First-principles data

At the DFT (PBE) level, O2 Pt1 S2 Sr2 (space group Imm2) (under 3 GPa) shows a V/N of 18.6 Å³/atom. As measured, GeO2 (P42/mnm) has a band gap of 4.68 eV (rutile). According to GW (G₀W₀@PBE), rutile GeO₂ has a calculated Eg of 4.23 eV. At the DFT (PBE) level, InAlO3 (space group Pm-3m) shows a DOS within ~0.2 eV of EF of 0.261 states/eV per atom, a VRH shear modulus G of 81.78 GPa, a polycrystalline Young's modulus (Hill) of 213.1 GPa, an elastic stiffness c11 of 266.7 GPa, an elastic stiffness c12 of 137.3 GPa and an elastic stiffness c44 of 95.65 GPa. At the DFT (PBEsol) level, Ca1 I1 P1 Sr1 (space group P4/mmm) shows a D_calc of 3.953 g/cm^3, a mean NN distance of 3.059 angstrom, an a-axis length of 4.428 angstrom, a unit cell dimension c of 6.118 angstrom and a mean bond length between the I site and its 6 nearest neighbours of 3.107 angstrom. According to MACE-MPA-0+D3(BJ) (machine-learned potential), CaMgPBr (space group R3m) has a V/N of 23.8 Å³/atom. According to DFT (PBEsol), Al2 Ni3 (space group P4/mmm) has a V/N of 11.4 Å³/atom. At the DFT (PBEsol) level, MoRe3 (space group I4/mmm) shows a V/N of 14.8 Å³/atom. According to DFT-LDA, B2 Hf2 Ir3 Pt3 (space group P4mm) has a DOS within ~0.2 eV of EF of 0.388 states/eV per atom. At the DFT (PBEsol) level, a sheet of Sn3S4Se2 (+1.5% uniaxial strain in its plane, at right angles to a shortest lattice vector) shows a harmonic mean of the directional hole effective masses of 0.387 m_e, an elastic strain energy of 1.627 meV atom⁻¹ and a uniaxial stress as force per unit width (positive for tension) of 0.979 N/m. According to DFT (r2SCAN), Ti4PdPt3Sn4 (space group P-43m) (+4.5% shear strain between [110] and [001]) has a calculated smallest direct gap of 0.699 eV. At the DFT-LDA level, WMo3S8 (space group P-6m2) (+1.5% uniaxial strain along [11-20]) (remark: doubtful) shows an electron band mass of 0.61 m_e. At the r2SCAN+rVV10 level, Be1 C1 Sn1 Te1 (space group R3m) shows a DOS within ~0.2 eV of EF of 0.542 states/eV per atom and a mean carrier speed at the Fermi energy of 7.342 10⁵ m/s. In experiments on LaTiO3 (phase not stated), the band gap is 0.2 eV (antiferromagnetic insulating state, below 125 K). At the AM05 level, cubic LaTiO3 (space group Pm-3m) shows a calculated Eg of 0.00 eV. Experiment gives Ge1 O4 Zr1 (I41/a) a volume of 10.41 Å³/atom (diffraction). According to SevenNet-l3i5 (machine-learned potential), Ge1 O4 Zr1 (space group P2₁/m) has a V/N of 12.0 Å³/atom. According to PET-OMat-S (machine-learned potential), Hg2 Se1 Te1 (space group P3m1) (in the unit cell of Cd₂SeTe) has a VRH shear modulus G of 12.64 GPa, a polycrystalline Young's modulus (Hill) of 34.39 GPa, an elastic stiffness c11 of 59.39 GPa, an elastic stiffness c12 of 35.84 GPa, an elastic stiffness c13 of 27.55 GPa and an elastic stiffness c33 of 68.39 GPa. Experimentally, unstrained N1 Pr1 (Fm-3m) has a volume of 17.07 Å³/atom (diffraction). According to DFT (r2SCAN), N1 Pr1 (space group Fm-3m) (biaxially strained by +1% in the (001) plane) (remark: doubtful: the cell isn't fully relaxed) has a V/N of 16.5 Å³/atom. According to LAK, B2 LuAu (space group Pm-3m) (+3% biaxial strain in the (001) plane, other dimensions held) has a DOS within ~0.2 eV of EF of 0.490 states/eV per atom, a mean carrier speed at the Fermi energy of 7.593 10⁵ m/s and a half-trace of the in-plane stress tensor (compression negative) of 4.271 GPa. According to LAK, Ge1 Ni3 Pt1 Si3 (space group Pm) (remark: doubtful: it includes the strain energy of another functional's geometry) has a formation enthalpy of -0.31 eV per atom. At the DFT (PBE) level, Cd3 S4 Zn1 (space group P-43m) shows a harmonic mean of the directional hole effective masses of 0.319 m_e. According to PET-OMat-S+D3(BJ) (machine-learned potential), Mg1 Se2 Zn1 (space group P3m1) (+0.75% strain applied along the [11-20] axis) has a V/N of 24.3 Å³/atom. At the DFT (PBEsol) level, Al2 Ca1 Ge2 (space group P-3m1) (in the unit cell of CaAl₂Si₂) shows a mean NN distance of 2.609 angstrom and a mean bond length between the Ge site and its 4 nearest neighbours of 2.540 angstrom. According to DFT (PBE), As1 Cu2 P1 Pb1 (space group P4mm) (under 4 GPa) has a V/N of 20.1 Å³/atom. In the lab, unstrained SiC (phase not stated) shows an electron mass of 0.6 m_e (mean value). According to DFT-LDA, 21R-SiC (space group R3m) (+0.5% biaxial strain in the (11-20) plane) has an electron band mass of 0.51 m_e. At the BLYP level, Ca1 Cr1 O6 Y2 (space group R-3) shows a DOS within ~0.2 eV of EF of 0.562 states/eV per atom, a spin polarization around the Fermi energy of 100 % and a largest atomic spin magnetic moment of 1.883 Bohr magnetons.